Task: estimate the r²SCAN result for Ta2WNbP4 (P-6m2).
Answer: formation energy -0.89 eV/atom

Task: estimate the mBJ result for Ga4SiGeS2 (I-4).
Answer: mean electron effective mass 0.15 m_e

Q: What does WC give for Sr3As2 (P-3m1)?
A: The mean electron effective mass is 0.42 m_e.

Task: estimate the r2SCAN+D3(BJ) result for ZrSe2Br2 (C2/m) (-3.6% biaxial strain in the (001) plane).
Answer: volume 26.1 Å³/atom

Task: estimate the GAM result for Ca2OPo (P4/nmm).
Answer: bulk modulus 42 GPa

Q: What does GGA-PBEsol give for LaYSc2Au4Al4 (C2/m)?
A: The volume is 20.1 Å³/atom.

When unstrained Ti2CGe (P63/mmc) is measured, the band gap is 0 eV (a metal, no gap).
Task: estimate the GGA-PBEsol result for Ti2CGe MAX phase (+1.5% biaxial strain in the (10-10) plane, other dimensions held).
Answer: theoretical band gap 0.00 eV

Task: estimate the MACE-MPA-0 (machine-learned potential) result for Ga3AlN4 (Pm).
Answer: formation energy -0.77 eV/atom

Q: What does PET-MAD-S 1.6 (machine-learned potential) give for OsAsSe (P2_1/c)?
A: The lowest optical phonon at the zone centre (negative if imaginary) is 107.3 cm⁻¹.

Task: estimate the MACE-MPA-0 (machine-learned potential) result for MgCd5HfO8 (Immm).
Answer: formation energy -1.81 eV/atom

In the lab, ScNi (Pm-3m) shows a volume of 15.94 Å³/atom (diffraction).
Q: What does r²SCAN give for ScNi (Pm-3m)?
A: The volume is 15.6 Å³/atom.

Task: estimate the r²SCAN result for NaAsS2 (Cc).
Answer: mean electronic relative permittivity 5.085 and long-wavelength refractive index (mean over directions) 2.255

Q: What does GGA-PBEsol give for Cs2NaIrCl6 (Fm-3m) (+0.8% uniaxial strain along [110])?
A: The lowest optical phonon at the zone centre (negative if imaginary) is 44.18 cm⁻¹, the mean electronic relative permittivity is 3.336 and the long-wavelength refractive index (mean over directions) is 1.826.

In the lab, unstrained SnS2 (P-3m1) shows a highest zone-centre phonon of 339 cm⁻¹ (single crystal, room-temperature far-infrared reflectivity).
Q: What does rVV10 give for SnS2 (R-3m) (+1.6% biaxial strain in the (0001) plane, other dimensions held) (remark: without LO-TO splitting)?
A: The highest zone-center phonon frequency is 318 cm-1.

Task: estimate the PBEsol+SOC result for In2GaAlP4 (P3m1) (at 4 GPa).
Answer: volume 21.7 Å³/atom

Q: What does B3LYP give for KCoO2 (P4/nmm) (-1% biaxial strain in the (001) plane) (remark: not the ground state)?
A: The net magnetic moment is 1.00 μB/atom.